{"compound": "AsS₂", "space_group": "No. 4", "system": "substitutional Ga on the S site (GaS) (site 3 of 8), on 1 of 16 sublattice sites", "method": "rVV10", "net magnetic moment of the simulation cell (spin only) [μB]": 1, "largest on-site spin moment [μB]": 0.084}
{"compound": "Ca₂Ir₃RhP₄", "space_group": "No. 21", "system": "substitutional Te on the P site (TeP) (site 1 of 3), on 1 of 12 sublattice sites", "method": "r2SCAN+SOC", "DOS near EF (about ±0.4 eV) [states/eV per atom]": 0.431}
{"compound": "CdZnSSe (100) surface", "space_group": "No. 31", "system": "thickness t = 4.0 Å", "method": "r2SCAN", "theoretical smallest valence-to-conduction band gap at the same k-point [eV]": 2.941, "expt.": "Cd0.5Zn0.5S0.5Se0.5 (wurtzite, P63mc): band gap = 2.43 eV (film, 300 K, optical transmission)"}
{"compound": "Ni₂AgSi", "space_group": "No. 123", "method": "PBEsol", "elastic Debye temperature θD [K]": 399.7}
{"compound": "Pt₅Sn", "space_group": "No. 65", "method": "PBEsol", "remark": "without LO-TO splitting", "highest-frequency Γ mode without LO–TO splitting [cm⁻¹]": 183}
{"compound": "SiSn (100) surface", "space_group": "No. 5", "system": "d_slab = 8.5 Å, hydrogen termination", "method": "HSE06", "ionization energy [eV]": 5.3}
{"compound": "K2MnH6", "space_group": "Fm-3m", "system": "(110) surface, 8.6 Å film", "method": "LDA", "net spin moment [μ_B/atom]": 0.3}
{"compound": "Heusler ZrAu₂In", "system": "neutral O interstitial (Oᵢ), calculated in a cell of 32 atoms", "method": "N12", "DOS near EF (about ±0.4 eV) [states/eV per atom]": 0.411}